DFT results

Within optB88-vdW, the (001) surface of orthorhombic PtSi (Pnma) (12.0 Å film) is found to have a calculated bandgap energy of 0.00 eV. Experimentally, bulk PtSi (B31, Pnma) has a band gap of 0 eV (a metal, no gap).
Cl substituting for Br in In2BrI (Amm2) (1 in 6) was studied in PBE, where its unit-cell edge length a equals 4.824 Å, its b lattice parameter equals 4.783 Å, its unit-cell parameter c equals 12.75 Å, its ⟨d_NN⟩ at the dopant site equals 2.827 Å and its per-atom volume change ΔV/V_0 equals -0.422 %.
Within r²SCAN, Co5 Ru1(100) (C2/m) (12.2 Å film) is found to have a density of states within about 0.2 eV of the Fermi energy of 0.794 states/eV per atom, a degree of spin polarisation around E_F of -37.30 % and a largest single-site spin moment (m_max) of 1.947 Bohr magnetons.
A Mn dopant on a Fe site (Mn(Fe)) (site 1 of 2) in Fe2 W1 (P63/mmc) (4.17% Mn) was studied in PBEsol (remark: doubtful), where its unit-cell edge length a equals 4.624 Å, its unit-cell parameter c equals 7.637 Å, its average distance from the dopant site to its 6 nearest neighbors equals 2.346 Å and its per-atom volume change ΔV/V_0 equals 0.108 %.
rutile-type silicon(IV) oxide(100) (10.6 Å film) was studied in r2SCAN+D3(BJ), where its calculated bandgap energy equals 5.35 eV. In the lab, bulk SiO2 (P42/mnm) shows an optical gap of 8.75 eV (single crystal, 290 K, optical absorption threshold).
Within r²SCAN, the (110) surface of LaIrP (I41md) (4.4 Å film) is found to have a work function φ of 2.85 eV.
2H-germanium(10-11) (7.7 Å film, hydrogen-capped) was studied in LDA (remark: doubtful: it includes the strain energy of another functional's geometry), where its excess energy per unit surface area vs. the bulk and free H2 molecules equals 0.360 J/m².
Within r²SCAN, In1 N3 Sc1 Y1(100) (Imm2) (5.0 Å film) is found to have a calculated bandgap energy of 0.00 eV.
Within rev-vdW-DF2, Mo1 Re1 S8 W2 (Pmm2) is found to have an E_form of -0.85 eV/atom.
Within PBEsol, neutral Al on the In site (Al(In)) (site 1 of 2) in Al1 Ga1 In2 O6 (R3) (40-atom cell) is found to have a mean outward relaxation of the nearest neighbours around the defect of -0.169 Å and a greatest distance moved by any host atom of 0.235 Å.
Within PBE, Ge1 Si5(100) (I-4m2) (5.9 Å film, hydrogen-capped) is found to have a CBM depth below vacuum of 3.35 eV.
Within PBEsol, Ge1 Si3(010) (Cc) (10.0 Å film, hydrogen-capped) is found to have an excess energy per unit surface area vs. the bulk and free H2 molecules of 0.195 J/m².
Within PBE, Pd1 Pt1 Sn8 (C222) is found to have an E_form of -0.26 eV/atom.
Within r2SCAN+D3(BJ), a Ta dopant on a Mo site (Ta(Mo)) (site 4 of 4) in Mo4 S5 Te3 (P3m1) (1 in 16) is found to have a unit-cell edge length a of 3.291 Å, a unit-cell parameter c of 26.17 Å, an average distance from the dopant site to its 6 nearest neighbors of 2.731 Å and a per-atom volume change ΔV/V_0 of 0.024 %.
cadmium indium selenide (CdIn2Se4) (I-42m) was studied in MACE-MPA-0 (machine-learned potential), where its mean atomic volume equals 30.6 Å³/atom.
zinc-blende ZnTe(110) (4.3 Å film) was studied in PBEsol, where its ionization potential (IP) equals 5.36 eV. Experiment gives it an ionisation energy of 5.76 eV ((110) face).